Calculated properties

| Formula | Space group | Case | Functional | Remark | Result | lab value |
|---|---|---|---|---|---|---|
| Pt3GeSi2 | Cm | - | HSE06 | doubtful: it includes the strain energy of another functional's geometry | E<sub>form</sub> -0.5 eV atom⁻¹ | - |
| VRh | No. 221 | - | optPBE-vdW | without LO-TO splitting | highest-frequency Γ mode without LO–TO splitting 156 cm⁻¹ | - |
| Sc<sub>2</sub>Sb | No. 129 | - | HSE06 | - | volume per atom 23 Å³ per atom | volume 23.09 Å³/atom (293 K, diffraction) |
| Cu<sub>3</sub>AsSe<sub>3</sub>S | No. 160 | at 1 GPa | MN15-L | - | calculated energy gap 0.0 eV | - |
| Ti<sub>3</sub>Zr | No. 65 | - | PET-OMat-S (machine-learned potential) | - | E<sub>form</sub> 0.1 eV atom⁻¹ | - |
| blue gold (AuIn<sub>2</sub>) | - | +1% (110) biaxial strain | r²SCAN | - | average DOS within approximately ±0.2 eV of the Fermi level 0.335 states/eV per atom; average electron speed at the Fermi level 12.01 10⁵ m/s; elastic strain energy 0.864 meV atom⁻¹; avg. in-plane stress (+ = tension) 0.824 GPa | - |
| TiS<sub>3</sub> | No. 11 | - | PET-OMat-S+D3(BJ) (machine-learned potential) | - | volume per atom 18 Å³ per atom | volume 18.12 Å³/atom (293 K, diffraction) |
| InSnSb | No. 186 | uniaxially strained by +2.4% along [0001] | mBEEF | - | volume per atom 30 Å³ per atom | - |
| Sc<sub>3</sub>PtGa<sub>5</sub> | No. 189 | - | WC | - | average DOS within approximately ±0.2 eV of the Fermi level 0.258 states/eV per atom | - |
| ilmenite-type CuVO3 | R-3 | - | PBEsol | - | elastic constant C<sub>33</sub> 220.4 GPa; elastic constant C<sub>44</sub> 21.55 GPa; Poisson's ratio (Voigt–Reuss–Hill average) 0.391; longitudinal wave velocity of the polycrystalline aggregate 6.441 km/s; transverse wave speed c<sub>T</sub> in a polycrystalline solid 2.726 km/s; θ<sub>D</sub>^el 429.7 K | - |
| MoZr<sub>2</sub>TiN<sub>4</sub> | No. 25 | - | HSE06 | doubtful: it includes the strain energy of another functional's geometry | E<sub>form</sub> -1.4 eV atom⁻¹ | - |
| scheelite LaNbO<sub>4</sub> | - | -0.8% (001) biaxial strain | HSE06 | - | calculated minimum direct energy gap 5.982 eV; elastic strain energy 1.447 meV atom⁻¹; avg. in-plane stress (+ = tension) -2.077 GPa | LaNbO4 (C2/c): optical gap 4.35 eV (from a fit that allows for excitons, at an unstated temperature, by diffuse reflectance, on a powder) |